Calculated properties

## monoclinic ordered Ge0.125Si0.875 (space group Pm), +1.5% [010]/[100] shear strain
PBE0@PBE results
calculated band gap: 1.48 eV

## In2PAs (space group P-4m2)
MACE-MPA-0 (machine-learned potential) results
cell volume per atom: 28.1 A^3/atom

## MgCd3Zn4O8 (space group Pm)
PBEsol results
remark: doubtful: the gap is so narrow that the bands may be inverted
electron band mass: 0.10 m0

## WMoSi4 (space group P2), +4.5% uniaxial strain along [100]
PET-OMat-S+D3(BJ) (machine-learned potential) results
strain-induced change in total energy: 26.83 meV/atom
uniaxial stress (+ tensile, − compressive): 13.70 GPa

## tetragonal NbZrSr2O6 (space group P4/mmm), under 12 GPa pressure
PBEsol results
cell volume per atom: 12.8 A^3/atom

## orthorhombic VMgO3 (space group Cmcm)
WC results
max. atomic spin moment ms: 0.691 μ_B

## orthorhombic Ti3TaSi2Ge2 (space group Pmmm), under biaxial strain of -4.5% in the (100) plane, other dimensions fixed
PBE results
average nearest-neighbour interatomic distance: 2.555 angstrom
d_min(Ta–first shell): 2.602 angstrom
maximum distance from Ta to its first-shell neighbors: 2.849 angstrom

## orthorhombic Na2GeO3 (space group Cmc21), under 5 GPa pressure
mBJ results
remark: doubtful
mh* (harmonic average over directions): 5.438 m0

## orthorhombic TaVGe4 (space group Pmc21)
r2SCAN results
cell volume per atom: 16.0 A^3/atom

## Li2TaSbO6 (space group P4/m)
PBE results
calculated direct band gap: 2.441 eV

## 1T-TiSe2, under 1.5 GPa pressure
optB88-vdW results
electronic density of states near the Fermi level (within about 0.2 eV): 0.321 states/eV per atom
avg. Fermi velocity vF: 3.490 10⁵ m/s

## monoclinic Sn2NiCu3Au2 (space group Pm)
PBE results
calculated band gap: 0.00 eV

## La2ScAlO6 (space group P4/mmm)
PBE0 results
calculated band gap: 5.10 eV

## rhombohedral Nb4HfC2N3 (space group R-3m)
PET-MAD-S 1.6 (machine-learned potential) results
elastic tensor component C44: 161.4 GPa

## t-ZrO2, under 7.5 GPa pressure
optB88-vdW results
electron band mass: 0.80 m0

## monoclinic W2CdZnO8 (space group P2)
r2SCAN results
a-axis length: 4.855 angstrom
unit-cell parameter b: 5.854 angstrom
unit-cell edge length c: 5.016 angstrom
density: 7.846 g/cm3
average nearest-neighbour interatomic distance: 1.893 angstrom
conventional-cell β: 90.98 deg

## orthorhombic InNiCsF6 (space group Imma)
r2SCAN results
total magnetic moment per atom: 0.00 μB per atom

## orthorhombic NbZr2CN2 (space group Imm2)
WC results
remark: doubtful: it includes the strain energy of another functional's geometry
formation enthalpy: -1.45 eV/atom

## tetragonal CrMg6LiO8 (space group P4/mmm)
PBE results
cell volume per atom: 9.4 A^3/atom

## orthorhombic ScSbTe3 (space group Immm), under 4 GPa pressure
PBE results
electronic density of states near the Fermi level (within about 0.2 eV): 0.554 states/eV per atom

## rhombohedral NiAgAsCl (space group R3m)
PET-OMAD-S (machine-learned potential) results
cell volume per atom: 17.3 A^3/atom

## monoclinic Sn2WFe (space group P21), (010) biaxial strain, ε = +0.8%
PBE results
cell volume per atom: 18.3 A^3/atom

## HfSnP2I2 (space group Pm), -3% biaxial strain in the (100) plane, other dimensions held
optB88-vdW results
calculated band gap: 0.00 eV

## rhombohedral AlCo4Ge3 (space group R3)
optB88-vdW results
total magnetic moment per atom: 0.13 μB per atom

## NaSn2As2 (space group R-3m), +1.5% biaxial strain in the (0001) plane, other dimensions held
PBEsol results
electronic density of states near the Fermi level (within about 0.2 eV): 0.345 states/eV per atom
strain-induced change in total energy: 4.020 meV/atom
average of the two in-plane principal stresses (tension taken as positive): 1.636 GPa

## monoclinic Ge2In2STe4 (space group Cm)
PET-OMAD-S (machine-learned potential) results
formation enthalpy: -0.16 eV/atom

## GeFe2O4 (space group I-42m)
PBEsol results
remark: not the ground state
total magnetic moment per atom: 1.14 μB per atom

## ReO3-type WO3, (001) biaxial strain, ε = +1%
PET-OMat-S (machine-learned potential) results
cell volume per atom: 14.6 A^3/atom
experiment: unstrained WO3 (P21/c): volume 13.22 Å³/atom (diffraction)

## monoclinic Al3GaZn6O12 (space group Cm)
MACE-MPA-0 (machine-learned potential) results
cell volume per atom: 11.1 A^3/atom

## CuAlW2O8 (space group P2)
MACE-MPA-0 (machine-learned potential) results
shear modulus (VRH average): 52.51 GPa
Hill Young's modulus EH: 141.6 GPa
Hill-averaged Poisson ratio: 0.348
speed of sound (longitudinal, polycrystalline): 5.539 km/s
S-wave velocity of the polycrystalline material: 2.675 km/s
θD^el: 401.8 K

## LuNbO4 (space group P21)
PW91 results
formation enthalpy: -3.25 eV/atom

## trigonal GaSi2 (space group P-3m1)
PBEsol results
cell volume per atom: 15.5 A^3/atom